Relaxed structures from a DFT study of interstitial Ti in Sb2Se3 (Pnma)

They can include metastable forms and reference structures, such as a clean host or a free molecule. Learned potentials proposed many of the starting structures, and made any amorphous part.

A periodic cell (Sb24Se36Ti, charge +4), relaxed in r2SCAN+rVV10 with forces of up to 0.11 eV/Å left:
61
Lattice="0 0 -11.609 0 -11.9659 0 -12.0115 0 0" pbc="T T T"
Sb -4.362 -4.99 -11.273
Sb -4.361 -9.036 -11.143
Sb -4.389 -0.961 -11.142
Se -10.284 -9.19 -10.908
Se -10.508 -4.986 -10.884
Se -10.312 -0.816 -10.924
Se -6.781 -5.012 -10.243
Ti -8.555 -10.984 -10.079
Se -6.838 -9.048 -10.127
Se -6.847 -0.95 -10.075
Sb -11.805 -10.967 -9.652
Se -3.495 -10.977 -9.363
Se -3.601 -7.028 -9.444
Sb -11.632 -6.935 -9.401
Sb -11.606 -3.003 -9.426
Se -3.613 -2.972 -9.449
Se -9.418 -7.006 -7.993
Se -9.415 -2.95 -7.991
Se -9.568 -10.983 -7.911
Sb -5.62 -10.946 -7.672
Sb -5.7 -6.943 -7.75
Sb -5.71 -3.007 -7.742
Se -0.531 -4.983 -7.504
Se -0.612 -8.93 -7.244
Se -0.614 -1.012 -7.228
Se -4.444 -4.975 -6.489
Se -4.443 -8.884 -6.41
Se -4.445 -1.033 -6.431
Sb -10.165 -4.975 -6.298
Sb -10.321 -8.81 -6.02
Sb -10.316 -1.136 -6.016
Sb -1.709 -10.937 -5.404
Se -7.479 -11.021 -5.293
Se -7.539 -6.954 -5.218
Sb -1.783 -6.934 -5.241
Se -7.538 -3.098 -5.225
Sb -1.778 -2.96 -5.242
Se -11.383 -10.953 -4.274
Se -11.34 -6.9 -4.319
Se -11.349 -3.046 -4.311
Sb -6.299 -8.983 -3.967
Sb -6.294 -1.061 -3.973
Sb -6.327 -5.022 -3.817
Se -2.478 -8.937 -3.536
Se -2.454 -4.964 -3.454
Se -2.488 -0.981 -3.538
Se -8.642 -8.93 -2.533
Se -8.639 -1.103 -2.544
Se -8.592 -5.009 -2.319
Sb -0.326 -8.912 -1.98
Sb -0.325 -0.956 -1.983
Se -5.387 -10.996 -1.748
Sb -0.298 -4.929 -1.71
Se -5.443 -7.049 -1.536
Se -5.442 -2.959 -1.513
Sb -7.867 -11.009 -1.174
Se -1.499 -10.913 -0.61
Sb -7.821 -6.966 -0.517
Se -1.504 -6.97 -0.529
Sb -7.835 -3.095 -0.517
Se -1.507 -2.876 -0.534

A periodic cell (Sb24Se36Ti, charge +2, atomic moments summing to 1.4 μB), relaxed in r2SCAN+rVV10 with forces of up to 0.17 eV/Å left:
61
Lattice="0 0 -11.609 0 -11.9659 0 -12.0115 0 0" pbc="T T T"
Sb -4.306 -4.985 -11.269
Sb -4.364 -0.961 -11.163
Sb -4.339 -9.015 -11.147
Se -10.342 -9.156 -10.912
Se -10.469 -5.007 -10.907
Se -10.348 -0.863 -10.899
Se -6.743 -5.011 -10.264
Ti -8.533 -10.986 -10.165
Se -6.751 -9.005 -10.012
Se -6.752 -0.989 -10.014
Sb -11.8 -10.983 -9.605
Sb -11.6 -6.988 -9.505
Sb -11.614 -3.017 -9.493
Se -3.468 -10.979 -9.371
Se -3.566 -7.008 -9.438
Se -3.576 -2.983 -9.446
Se -9.455 -6.984 -7.97
Se -9.458 -2.973 -7.971
Se -9.651 -10.961 -7.895
Sb -5.64 -10.94 -7.77
Sb -5.682 -6.941 -7.757
Sb -5.685 -2.999 -7.752
Se -0.603 -4.969 -7.347
Se -0.651 -8.913 -7.196
Se -0.649 -1.019 -7.211
Se -4.411 -4.959 -6.47
Se -4.45 -1.024 -6.451
Se -4.442 -8.892 -6.442
Sb -10.248 -4.972 -6.23
Sb -10.311 -8.854 -6.058
Sb -10.31 -1.087 -6.082
Sb -1.739 -10.927 -5.369
Se -7.477 -11.024 -5.302
Sb -1.775 -6.915 -5.308
Sb -1.781 -2.979 -5.279
Se -7.521 -6.967 -5.22
Se -7.522 -3.101 -5.222
Se -11.402 -10.953 -4.266
Se -11.387 -6.922 -4.265
Se -11.391 -3.013 -4.253
Sb -6.287 -8.992 -3.975
Sb -6.28 -1.058 -3.99
Sb -6.314 -5.023 -3.817
Se -2.509 -8.931 -3.538
Se -2.515 -0.975 -3.527
Se -2.524 -4.957 -3.446
Se -8.616 -8.939 -2.542
Se -8.616 -1.096 -2.547
Se -8.56 -5.012 -2.29
Sb -0.36 -8.922 -1.994
Sb -0.355 -0.952 -1.991
Sb -0.371 -4.939 -1.831
Se -5.366 -10.993 -1.736
Se -5.416 -7.05 -1.535
Se -5.41 -2.97 -1.531
Sb -7.859 -11.004 -1.156
Se -1.525 -10.907 -0.606
Sb -7.783 -6.977 -0.482
Se -1.505 -6.981 -0.528
Sb -7.796 -3.063 -0.505
Se -1.492 -2.888 -0.525

A periodic cell (Sb24Se36Ti), relaxed in r2SCAN+rVV10 with forces of up to 0.12 eV/Å left:
61
Lattice="0 0 -11.609 0 -11.9659 0 -12.0115 0 0" pbc="T T T"
Sb -4.082 -8.698 -11.252
Sb -3.766 -0.976 -11.328
Sb -4.212 -4.843 -11.144
Ti -5.979 -11.313 -11.031
Se -10.424 -5.036 -10.987
Se -10.579 -1.091 -10.967
Se -10.495 -9 -10.916
Se -6.539 -8.935 -10.218
Se -6.632 -4.983 -10.155
Se -7.108 -1.077 -9.824
Sb -11.759 -11.017 -9.617
Sb -11.671 -6.963 -9.587
Sb -11.716 -3.118 -9.62
Se -3.704 -10.908 -9.513
Se -3.517 -2.884 -9.366
Se -3.408 -6.876 -9.339
Se -9.557 -11 -8.051
Se -9.485 -6.992 -8.038
Se -9.553 -3.069 -8.037
Sb -5.748 -2.873 -7.845
Sb -5.608 -6.939 -7.728
Sb -5.831 -10.896 -7.493
Se -0.637 -8.983 -7.295
Se -0.654 -1.038 -7.282
Se -0.648 -4.991 -7.192
Se -4.453 -4.913 -6.466
Se -4.461 -0.927 -6.484
Se -4.398 -8.933 -6.414
Sb -10.27 -9.004 -6.255
Sb -10.272 -1.051 -6.275
Sb -10.252 -5.048 -6.191
Sb -1.722 -10.956 -5.295
Sb -1.729 -6.97 -5.322
Sb -1.719 -3.023 -5.323
Se -7.467 -6.984 -5.186
Se -7.52 -2.968 -5.178
Se -7.459 -10.991 -5.123
Se -11.338 -10.993 -4.305
Se -11.338 -7.027 -4.324
Se -11.358 -3.008 -4.259
Sb -6.305 -4.966 -3.924
Sb -6.24 -8.983 -3.68
Sb -6.262 -1.015 -3.735
Se -2.416 -8.965 -3.492
Se -2.463 -5.017 -3.506
Se -2.47 -0.996 -3.522
Se -8.578 -1.063 -2.368
Se -8.558 -8.967 -2.33
Se -8.484 -4.966 -2.281
Sb -0.237 -5.007 -1.996
Sb -0.275 -0.977 -1.972
Sb -0.222 -8.933 -1.915
Se -5.174 -10.96 -1.716
Se -5.337 -6.934 -1.56
Se -5.307 -2.929 -1.47
Se -1.464 -3.038 -0.667
Sb -8.592 -11.058 -0.601
Se -1.462 -10.912 -0.609
Se -1.459 -6.965 -0.581
Sb -7.737 -6.978 -0.509
Sb -7.709 -3.026 -0.428

A periodic cell (Sb24Se36Ti, atomic moments summing to 1.5 μB), relaxed in r2SCAN+rVV10:
61
Lattice="0 0 -11.609 0 -11.9659 0 -12.0115 0 0" pbc="T T T"
Sb -4.292 -8.97 -11.256
Sb -4.223 -4.915 -11.287
Sb -4.247 -0.98 -11.312
Se -10.346 -5.129 -11.187
Se -10.257 -1.32 -11.145
Se -10.635 -9.259 -10.913
Se -6.707 -8.951 -10.123
Se -6.554 -4.991 -10.132
Se -6.58 -0.958 -10.148
Ti -1.161 -8.893 -10.016
Sb -11.602 -3.237 -9.82
Sb -11.638 -11.341 -9.74
Sb -11.989 -6.393 -9.495
Se -3.42 -2.962 -9.461
Se -3.402 -10.829 -9.393
Se -3.373 -7.023 -9.399
Se -9.561 -11.068 -8.059
Se -9.756 -6.84 -8.061
Se -9.543 -3.112 -8.023
Sb -5.578 -2.938 -7.88
Sb -5.579 -10.873 -7.792
Sb -5.554 -6.939 -7.802
Se -0.813 -8.976 -7.343
Se -0.743 -1.102 -7.151
Se -0.752 -4.835 -6.896
Se -4.408 -4.921 -6.469
Se -4.418 -0.934 -6.482
Sb -10.405 -8.983 -6.373
Se -4.462 -8.918 -6.363
Sb -10.32 -1.038 -6.281
Sb -10.276 -5.009 -6.142
Sb -1.817 -11.011 -5.267
Se -7.556 -6.984 -5.253
Se -7.492 -2.986 -5.26
Se -7.554 -10.987 -5.242
Sb -1.839 -6.944 -5.213
Sb -1.814 -2.968 -5.162
Se -11.374 -10.959 -4.36
Se -11.408 -7.072 -4.285
Se -11.448 -2.927 -3.999
Sb -6.363 -5.009 -3.9
Sb -6.341 -0.988 -3.923
Sb -6.418 -8.983 -3.847
Se -2.527 -9.016 -3.467
Se -2.573 -5.05 -3.392
Se -2.551 -0.847 -3.335
Se -8.588 -8.955 -2.254
Se -8.504 -4.93 -2.303
Se -8.478 -0.996 -2.3
Sb -0.229 -1.02 -2.05
Sb -0.27 -5.024 -1.999
Sb -0.291 -9.041 -1.946
Se -5.36 -6.939 -1.593
Se -5.394 -10.941 -1.535
Se -5.254 -2.957 -1.51
Se -1.565 -7.088 -0.606
Se -1.428 -3.005 -0.649
Sb -7.714 -6.946 -0.476
Sb -7.74 -2.925 -0.481
Sb -7.781 -10.927 -0.437
Se -1.612 -10.794 -0.442

A periodic cell (Sb24Se36Ti, charge -2), relaxed in r2SCAN+rVV10:
61
Lattice="0 0 -11.609 0 -11.9659 0 -12.0115 0 0" pbc="T T T"
Sb -3.838 -8.95 -11.087
Sb -4.184 -5.112 -11.057
Sb -4.15 -0.842 -11.097
Se -10.604 -8.995 -11.039
Se -10.491 -5.042 -11.004
Se -10.467 -1.014 -11.015
Se -6.585 -1.086 -10.258
Se -6.583 -4.895 -10.134
Se -7.228 -9.014 -9.916
Sb -11.791 -11.027 -9.738
Sb -11.849 -6.989 -9.706
Sb -11.667 -3.021 -9.627
Se -3.413 -2.945 -9.318
Se -3.451 -10.91 -9.223
Se -3.394 -7.075 -9.211
Ti -5.227 -8.962 -8.628
Se -9.63 -10.938 -8.111
Se -9.654 -7.015 -8.133
Se -9.445 -2.994 -8.135
Sb -5.558 -2.926 -7.693
Sb -6.469 -11.423 -7.499
Sb -6.516 -6.468 -7.523
Se -0.629 -4.971 -7.382
Se -0.628 -0.992 -7.367
Se -0.721 -8.963 -7.279
Se -4.495 -5.032 -6.509
Se -4.464 -0.868 -6.427
Sb -10.237 -5.007 -6.347
Sb -10.253 -0.992 -6.335
Sb -10.334 -8.97 -6.233
Se -4.295 -8.947 -6.226
Sb -1.805 -10.923 -5.394
Sb -1.8 -7.017 -5.403
Sb -1.752 -2.986 -5.395
Se -7.469 -10.915 -5.089
Se -7.49 -7.115 -5.141
Se -7.423 -3.04 -5.117
Se -11.352 -10.977 -4.366
Se -11.348 -6.955 -4.383
Se -11.347 -2.989 -4.449
Sb -5.888 -9.002 -4.04
Sb -6.263 -5.006 -3.724
Sb -6.213 -1.089 -3.725
Se -2.455 -4.926 -3.573
Se -2.455 -1.016 -3.562
Se -2.404 -8.963 -3.55
Se -8.338 -8.972 -2.278
Se -8.493 -5.061 -2.302
Se -8.466 -0.99 -2.314
Sb -0.169 -8.926 -2.014
Sb -0.253 -4.89 -2
Sb -0.243 -1.01 -2.039
Se -5.298 -3.042 -1.625
Se -5.24 -10.929 -1.413
Se -5.248 -7.015 -1.334
Se -1.453 -10.955 -0.753
Se -1.485 -6.892 -0.77
Se -1.495 -2.942 -0.65
Sb -7.669 -10.949 -0.489
Sb -7.704 -7.064 -0.465
Sb -7.651 -2.995 -0.47

A periodic cell (Sb24Se36Ti, charge -1, atomic moments summing to 0.6 μB), relaxed in r2SCAN+rVV10:
61
Lattice="0 0 -11.609 0 -11.9659 0 -12.0115 0 0" pbc="T T T"
Sb -3.828 -8.969 -11.294
Sb -4.255 -4.968 -11.199
Sb -3.705 -0.952 -11.188
Ti -5.863 -11.032 -11.076
Se -10.571 -8.955 -10.959
Se -10.47 -5.006 -10.998
Se -10.558 -1.053 -10.948
Se -6.642 -5.001 -10.142
Se -6.883 -9.052 -9.948
Se -6.9 -0.969 -9.846
Sb -11.773 -10.985 -9.609
Sb -11.736 -6.937 -9.608
Sb -11.737 -3.064 -9.626
Se -3.51 -7.044 -9.403
Se -3.507 -2.948 -9.361
Se -3.453 -10.946 -9.337
Se -9.558 -10.959 -8.074
Se -9.537 -6.961 -8.082
Se -9.544 -3.026 -8.077
Sb -5.682 -7.021 -7.776
Sb -5.721 -2.902 -7.812
Sb -5.785 -10.952 -7.65
Se -0.646 -8.951 -7.312
Se -0.637 -0.998 -7.314
Se -0.669 -4.965 -7.231
Se -4.458 -4.992 -6.497
Se -4.466 -8.95 -6.41
Se -4.482 -0.976 -6.428
Sb -10.274 -8.962 -6.278
Sb -10.259 -1.015 -6.293
Sb -10.266 -4.995 -6.226
Sb -1.735 -2.978 -5.353
Sb -1.729 -10.925 -5.314
Sb -1.747 -6.913 -5.335
Se -7.494 -11.025 -5.153
Se -7.544 -7.001 -5.165
Se -7.545 -3.053 -5.163
Se -11.339 -10.958 -4.335
Se -11.349 -6.977 -4.33
Se -11.347 -2.971 -4.335
Sb -6.325 -5.018 -3.887
Sb -6.31 -9.032 -3.746
Sb -6.294 -1.031 -3.729
Se -2.449 -8.944 -3.526
Se -2.448 -4.948 -3.523
Se -2.438 -0.973 -3.531
Se -8.578 -8.968 -2.297
Se -8.581 -1.056 -2.313
Se -8.445 -5.008 -2.182
Sb -0.247 -8.888 -1.96
Sb -0.208 -4.953 -1.99
Sb -0.244 -0.98 -1.962
Se -5.179 -10.99 -1.818
Se -5.296 -7.062 -1.437
Se -5.29 -2.937 -1.441
Se -1.485 -6.905 -0.661
Se -1.485 -2.965 -0.657
Se -1.462 -10.909 -0.628
Sb -8.494 -11.012 -0.549
Sb -7.678 -7.058 -0.368
Sb -7.677 -3.006 -0.402

A periodic cell (Sb24Se36Ti, charge +1, atomic moments summing to 0.9 μB), relaxed in r2SCAN+rVV10:
61
Lattice="0 0 -11.609 0 -11.9659 0 -12.0115 0 0" pbc="T T T"
Sb -4.418 -8.985 -11.305
Sb -4.203 -4.927 -11.268
Se -10.367 -5.081 -11.176
Sb -4.216 -0.97 -11.236
Se -10.341 -1.213 -11.09
Se -10.64 -9.19 -10.836
Se -6.743 -8.962 -10.104
Ti -1.197 -8.879 -10.127
Se -6.547 -5.009 -10.134
Se -6.571 -0.971 -10.127
Sb -11.635 -3.198 -9.811
Sb -11.526 -11.305 -9.655
Sb -0.006 -6.385 -9.501
Se -3.41 -10.855 -9.391
Se -3.339 -7.057 -9.403
Se -3.412 -2.978 -9.434
Se -9.766 -6.834 -8.094
Se -9.47 -11.085 -8.005
Se -9.545 -3.088 -8.045
Sb -5.587 -2.962 -7.869
Sb -5.577 -10.903 -7.775
Sb -5.512 -6.974 -7.782
Se -0.801 -8.966 -7.418
Se -0.73 -1.093 -7.152
Se -0.751 -4.813 -6.918
Se -4.4 -4.936 -6.454
Se -4.424 -0.961 -6.462
Sb -10.416 -8.957 -6.376
Se -4.444 -8.949 -6.348
Sb -10.306 -1.042 -6.263
Sb -10.264 -4.991 -6.195
Sb -1.809 -11.012 -5.308
Se -7.552 -7.001 -5.27
Se -7.508 -3.014 -5.254
Se -7.549 -11.006 -5.232
Sb -1.831 -6.924 -5.238
Sb -1.821 -2.975 -5.163
Se -11.376 -10.945 -4.377
Se -11.404 -7.062 -4.307
Se -11.455 -2.908 -3.994
Sb -6.357 -5.025 -3.914
Sb -6.354 -1.018 -3.923
Sb -6.425 -8.992 -3.846
Se -2.513 -8.999 -3.488
Se -2.559 -5.053 -3.398
Se -2.558 -0.818 -3.355
Se -8.596 -8.974 -2.256
Se -8.492 -4.949 -2.296
Se -8.485 -1.022 -2.281
Sb -0.248 -1.018 -2.086
Sb -0.292 -9.014 -2.023
Sb -0.251 -5.001 -1.999
Se -5.375 -6.963 -1.568
Se -5.404 -10.959 -1.516
Se -5.267 -2.987 -1.491
Se -1.433 -2.995 -0.662
Se -1.543 -7.07 -0.627
Sb -7.805 -10.971 -0.451
Sb -7.745 -6.966 -0.474
Sb -7.69 -2.989 -0.463
Se -1.608 -10.71 -0.425

A periodic cell (Sb24Se36Ti, charge +1, atomic moments summing to 2 μB), relaxed in r2SCAN+rVV10 with forces of up to 0.11 eV/Å left:
61
Lattice="0 0 -11.609 0 -11.9659 0 -12.0115 0 0" pbc="T T T"
Sb -4.293 -4.986 -11.273
Sb -4.284 -0.971 -11.165
Sb -4.317 -9.004 -11.126
Se -10.341 -9.177 -10.933
Se -10.454 -5.006 -10.92
Se -10.357 -0.856 -10.927
Se -6.726 -5.009 -10.24
Ti -8.458 -11.026 -10.084
Se -6.744 -8.964 -10.001
Se -6.747 -1.042 -10.042
Sb -11.817 -10.988 -9.708
Sb -11.616 -6.994 -9.56
Sb -11.626 -3.01 -9.556
Se -3.546 -6.996 -9.416
Se -3.554 -2.994 -9.428
Se -3.49 -10.987 -9.342
Se -9.47 -6.984 -7.987
Se -9.475 -2.959 -7.988
Se -9.677 -10.962 -7.847
Sb -5.673 -10.934 -7.775
Sb -5.686 -6.942 -7.771
Sb -5.684 -2.99 -7.77
Se -0.641 -4.96 -7.327
Se -0.675 -8.907 -7.188
Se -0.684 -1.012 -7.187
Se -4.422 -4.956 -6.46
Se -4.47 -1.016 -6.452
Se -4.459 -8.902 -6.449
Sb -10.274 -4.967 -6.259
Sb -10.323 -8.846 -6.085
Sb -10.333 -1.078 -6.101
Sb -1.756 -10.919 -5.375
Se -7.486 -11.033 -5.278
Sb -1.788 -6.898 -5.325
Sb -1.791 -2.967 -5.288
Se -7.517 -6.982 -5.218
Se -7.524 -3.097 -5.215
Se -11.419 -10.943 -4.264
Se -11.406 -6.917 -4.27
Se -11.411 -3.009 -4.237
Sb -6.277 -9.009 -3.969
Sb -6.271 -1.071 -3.98
Sb -6.311 -5.032 -3.828
Se -2.518 -8.915 -3.532
Se -2.538 -0.967 -3.521
Se -2.538 -4.953 -3.442
Se -8.593 -8.962 -2.513
Se -8.597 -1.082 -2.51
Se -8.535 -5.019 -2.286
Sb -0.356 -8.913 -2.005
Sb -0.357 -0.957 -2.015
Sb -0.369 -4.944 -1.871
Se -5.323 -10.992 -1.722
Se -5.399 -7.046 -1.524
Se -5.387 -2.978 -1.527
Sb -7.817 -11.008 -1.101
Se -1.533 -10.905 -0.6
Sb -7.77 -6.979 -0.469
Se -1.508 -6.977 -0.525
Sb -7.771 -3.053 -0.479
Se -1.492 -2.903 -0.534

A periodic cell (Sb24Se36Ti, charge +3, atomic moments summing to 0.8 μB), relaxed in r2SCAN+rVV10 with forces of up to 0.12 eV/Å left:
61
Lattice="0 0 -11.609 0 -11.9659 0 -12.0115 0 0" pbc="T T T"
Sb -4.334 -4.991 -11.273
Sb -4.338 -9.026 -11.126
Sb -4.355 -0.97 -11.14
Se -10.316 -9.165 -10.899
Se -10.491 -4.995 -10.897
Se -10.331 -0.85 -10.895
Se -6.761 -5.015 -10.254
Ti -8.54 -10.992 -10.066
Se -6.78 -9.021 -10.083
Se -6.796 -0.994 -10.085
Sb -11.793 -10.972 -9.641
Sb -11.604 -6.967 -9.454
Sb -11.602 -2.998 -9.477
Se -3.469 -10.985 -9.36
Se -3.572 -7.01 -9.432
Se -3.579 -2.991 -9.441
Se -9.434 -6.997 -7.974
Se -9.439 -2.955 -7.975
Se -9.643 -10.962 -7.88
Sb -5.688 -6.943 -7.755
Sb -5.691 -3.004 -7.756
Sb -5.645 -10.94 -7.74
Se -0.562 -4.987 -7.429
Se -0.632 -8.918 -7.22
Se -0.636 -1.012 -7.214
Se -4.433 -4.97 -6.476
Se -4.457 -1.023 -6.452
Se -4.448 -8.896 -6.433
Sb -10.204 -4.968 -6.273
Sb -10.327 -8.817 -6.016
Sb -10.325 -1.119 -6.031
Sb -1.728 -10.923 -5.404
Se -7.472 -11.025 -5.301
Sb -1.782 -6.911 -5.292
Sb -1.784 -2.959 -5.273
Se -7.529 -6.975 -5.219
Se -7.529 -3.095 -5.223
Se -11.405 -10.949 -4.261
Se -11.372 -6.904 -4.286
Se -11.374 -3.03 -4.289
Sb -6.288 -8.994 -3.97
Sb -6.282 -1.061 -3.983
Sb -6.334 -5.029 -3.808
Se -2.505 -8.927 -3.55
Se -2.481 -4.954 -3.463
Se -2.509 -0.979 -3.545
Se -8.623 -8.945 -2.532
Se -8.619 -1.086 -2.536
Se -8.58 -5.019 -2.307
Sb -0.356 -8.91 -2.008
Sb -0.355 -0.946 -1.996
Sb -0.341 -4.935 -1.768
Se -5.356 -10.996 -1.733
Se -5.427 -7.052 -1.533
Se -5.429 -2.97 -1.52
Sb -7.836 -11.004 -1.155
Se -1.526 -10.909 -0.631
Sb -7.8 -6.983 -0.497
Se -1.507 -6.968 -0.528
Sb -7.817 -3.083 -0.505
Se -1.502 -2.882 -0.527

A periodic cell (Sb24Se36Ti, charge +3, atomic moments summing to 0.8 μB), relaxed in r2SCAN+rVV10 with forces of up to 0.21 eV/Å left:
61
Lattice="0 0 -11.609 0 -11.9659 0 -12.0115 0 0" pbc="T T T"
Sb -4.284 -9.073 -11.415
Sb -4.301 -4.823 -11.395
Sb -4.163 -0.973 -11.108
Se -10.458 -9.097 -10.936
Se -10.447 -5.038 -10.946
Se -10.418 -1.089 -10.92
Se -6.602 -9.011 -10.202
Se -6.615 -4.935 -10.193
Se -6.522 -0.953 -9.945
Sb -11.69 -7.06 -9.708
Sb -11.696 -11.09 -9.629
Sb -11.692 -3.04 -9.636
Se -3.592 -6.953 -9.548
Se -3.351 -10.917 -9.432
Se -3.364 -3.015 -9.429
Se -9.551 -7.048 -8.069
Se -9.565 -11.021 -7.992
Sb -5.531 -10.987 -7.957
Se -9.575 -3.071 -7.984
Sb -5.517 -2.986 -7.89
Sb -5.731 -6.963 -7.736
Ti -2.324 -7.083 -7.429
Se -0.743 -9.07 -7.274
Se -0.743 -5.029 -7.244
Se -0.714 -1.043 -7.163
Se -4.261 -8.752 -6.501
Se -4.317 -5.111 -6.496
Se -4.433 -0.98 -6.48
Sb -10.293 -9.044 -6.268
Sb -10.304 -5.106 -6.265
Sb -10.305 -1.095 -6.146
Sb -1.77 -11.061 -5.267
Se -7.49 -10.934 -5.284
Se -7.486 -3.061 -5.284
Sb -1.775 -2.981 -5.277
Se -7.53 -6.998 -5.205
Sb -1.747 -7.007 -4.682
Se -11.385 -10.988 -4.281
Se -11.388 -3.074 -4.282
Se -11.284 -7.033 -4.101
Sb -6.36 -1.01 -4.018
Sb -6.385 -9 -3.797
Sb -6.363 -5.004 -3.838
Se -2.481 -1.031 -3.454
Se -2.539 -9.053 -3.284
Se -2.532 -4.964 -3.29
Se -8.504 -0.99 -2.354
Se -8.539 -8.982 -2.251
Se -8.528 -4.965 -2.263
Sb -0.227 -1.02 -1.971
Sb -0.208 -9.019 -1.834
Sb -0.193 -4.978 -1.818
Se -5.346 -11.018 -1.534
Se -5.367 -6.968 -1.54
Se -5.35 -2.907 -1.53
Se -1.464 -11.033 -0.592
Sb -7.779 -2.98 -0.564
Se -1.466 -2.959 -0.591
Sb -7.753 -10.968 -0.511
Se -1.442 -6.986 -0.544
Sb -7.696 -6.974 -0.368

A periodic cell (Sb24Se36Ti, charge +1, atomic moments summing to 1.9 μB), relaxed in r2SCAN+rVV10 with forces of up to 0.16 eV/Å left:
61
Lattice="0 0 -11.609 0 -11.9659 0 -12.0115 0 0" pbc="T T T"
Sb -4.044 -1.025 -11.411
Sb -4.246 -4.994 -11.081
Se -10.464 -8.997 -11.026
Sb -4.243 -9.013 -11.036
Se -10.459 -5.011 -11.025
Se -10.419 -1.016 -10.995
Se -6.545 -1.022 -10.348
Se -6.67 -4.991 -10.151
Se -6.658 -9.022 -10.103
Sb -11.704 -10.991 -9.728
Sb -11.666 -6.996 -9.665
Sb -11.694 -3.008 -9.733
Se -3.404 -11.212 -9.423
Se -3.43 -2.814 -9.415
Se -3.483 -6.98 -9.317
Ti -4.952 -1.02 -8.373
Se -9.53 -10.984 -8.083
Se -9.493 -6.981 -8.106
Se -9.524 -2.969 -8.085
Sb -5.7 -6.957 -7.694
Sb -6.347 -10.628 -7.474
Se -0.637 -4.964 -7.351
Sb -6.347 -3.328 -7.435
Se -0.636 -8.962 -7.344
Se -0.639 -0.979 -7.306
Se -4.503 -8.989 -6.511
Se -4.487 -4.942 -6.488
Sb -10.263 -8.97 -6.298
Sb -10.266 -4.998 -6.313
Sb -10.286 -1.002 -6.246
Se -4.406 -1.022 -6.073
Sb -1.728 -10.956 -5.368
Sb -1.738 -6.954 -5.412
Sb -1.73 -2.934 -5.371
Se -7.527 -7.023 -5.207
Se -7.516 -11.004 -5.082
Se -7.56 -3.044 -5.036
Se -11.369 -6.964 -4.386
Se -11.337 -10.937 -4.338
Se -11.341 -2.994 -4.331
Sb -6.275 -8.945 -3.78
Sb -6.279 -5.105 -3.782
Se -2.491 -8.935 -3.581
Se -2.496 -4.967 -3.582
Sb -6.232 -1.036 -3.622
Se -2.389 -0.97 -3.518
Se -8.514 -8.961 -2.31
Se -8.507 -5.056 -2.294
Se -8.519 -1.017 -2.275
Sb -0.318 -8.89 -2.018
Sb -0.318 -4.975 -2.043
Sb -0.181 -0.947 -2.028
Se -5.347 -10.914 -1.598
Se -5.36 -3.094 -1.594
Se -5.315 -7.012 -1.456
Se -1.445 -10.916 -0.687
Se -1.425 -2.931 -0.687
Se -1.537 -6.92 -0.645
Sb -7.738 -10.951 -0.515
Sb -7.74 -7.018 -0.454
Sb -7.739 -3.094 -0.481

A periodic cell (Sb24Se36Ti, charge +1, atomic moments summing to 2 μB), relaxed in r2SCAN+rVV10 with forces of up to 0.15 eV/Å left:
61
Lattice="0 0 -11.609 0 -11.9659 0 -12.0115 0 0" pbc="T T T"
Sb -4.285 -5.004 -11.408
Sb -4.26 -9.12 -11.336
Sb -4.249 -0.869 -11.335
Se -10.391 -5.031 -11.074
Se -10.446 -9.063 -10.965
Se -10.443 -1.005 -10.938
Se -6.591 -4.991 -10.179
Se -6.591 -1.026 -10.16
Se -6.594 -8.962 -10.135
Sb -11.867 -6.82 -9.817
Sb -11.859 -3.214 -9.805
Sb -11.707 -11 -9.685
Se -3.474 -10.98 -9.416
Se -3.471 -7.028 -9.425
Se -3.459 -2.933 -9.409
Ti -2.221 -4.984 -8.613
Se -9.614 -6.94 -8.078
Se -9.613 -3.064 -8.074
Se -9.568 -10.978 -8.012
Sb -5.659 -10.939 -7.839
Sb -5.652 -6.975 -7.833
Sb -5.636 -2.941 -7.82
Se -0.737 -8.926 -7.197
Se -0.738 -1.027 -7.197
Se -0.633 -4.967 -6.776
Se -4.173 -4.965 -6.7
Se -4.473 -8.966 -6.471
Se -4.475 -0.943 -6.452
Sb -10.336 -8.978 -6.265
Sb -10.034 -5.019 -6.293
Sb -10.335 -1.038 -6.267
Sb -1.739 -10.949 -5.333
Se -7.573 -11.008 -5.243
Se -7.444 -6.993 -5.226
Se -7.429 -3.057 -5.227
Sb -1.797 -7.035 -5.108
Sb -1.798 -2.884 -5.102
Se -11.361 -10.967 -4.312
Se -11.389 -7.008 -4.135
Se -11.391 -2.943 -4.127
Sb -6.334 -9.036 -3.943
Sb -6.324 -1.003 -3.937
Sb -6.318 -5.019 -3.742
Se -2.509 -9.029 -3.387
Se -2.566 -4.969 -3.368
Se -2.499 -0.901 -3.379
Se -8.501 -8.991 -2.279
Se -8.491 -5.005 -2.26
Se -8.507 -0.995 -2.28
Sb -0.265 -4.967 -2.053
Sb -0.245 -8.996 -1.934
Sb -0.228 -0.941 -1.914
Se -5.362 -2.994 -1.564
Se -5.359 -10.967 -1.476
Se -5.352 -7.005 -1.542
Se -1.45 -6.964 -0.601
Se -1.446 -2.946 -0.588
Sb -7.886 -10.996 -0.464
Se -1.506 -10.941 -0.524
Sb -7.737 -7.034 -0.424
Sb -7.728 -2.983 -0.425
